Computed values

r²SCAN, of the electrons alone, at long wavelengths run on Ti3K5O6F5 (space group P21) finished: birefringence = 0.397, refractive index = 1.820
HSE06 run on SnBrF (space group Pnma) finished: calculated band gap = 3.76 eV
HSE06 run on NaHgPO4 (space group Cmcm) finished: calculated least direct gap = 3.51 eV
r²SCAN+rVV10 run on RaPb2F6 (space group Immm) finished: net moment = 0.00 μB/atom
HSE06 run on Mg2PbP2 (space group P-3m1) finished: calculated least direct gap = 1.21 eV
PBEsol run on MoTiC2 (space group P63/mmc) finished: phonon-limited resistivity at 300 K along the best direction = 27.05 μΩ cm, ratio of the highest to the lowest resistivity by direction = 1.46, phonon-limited resistivity at 77 K by Ziman's formula = 1.71 μΩ cm, rise of the phonon-limited resistivity with temperature at 300 K = 0.514 % per K, Drude lifetime of the electrons at 300 K = 57.3 fs, plasma energy in PBEsol = 1.68 eV
r2SCAN run on Ga2O3 (space group Cc) (remark: without LO-TO splitting) finished: top optical phonon = 785 cm-1; vs experiment: Ga2O3 (beta (monoclinic), C2/m): highest zone-centre phonon 766.2 cm⁻¹ (single crystal, Raman spectroscopy)
PBEsol run on Rh3PrB2 (space group P6/mmm) finished: energy to lift an f electron into the empty bands, in the Hubbard-I limit = 2.9 eV
r2SCAN run on KCa3(CO3)2F3 (space group P321) finished: net moment = 0.00 μB/atom
r2SCAN run on NiP2 (space group Pnnm) finished: energy of formation = -0.44 eV/atom; vs experiment: NiP2 (C2/c): formation enthalpy -40 kcal/mol (298 K)
r2SCAN run on BaIn (space group Cmcm) finished: calculated band gap = 0.00 eV
r2SCAN run on VNbZr2Sb2 (space group P-4m2) finished: density = 7.79 g/cm³, cohesive energy = 5.16 eV/atom, states at Fermi level = 0.611 per eV per atom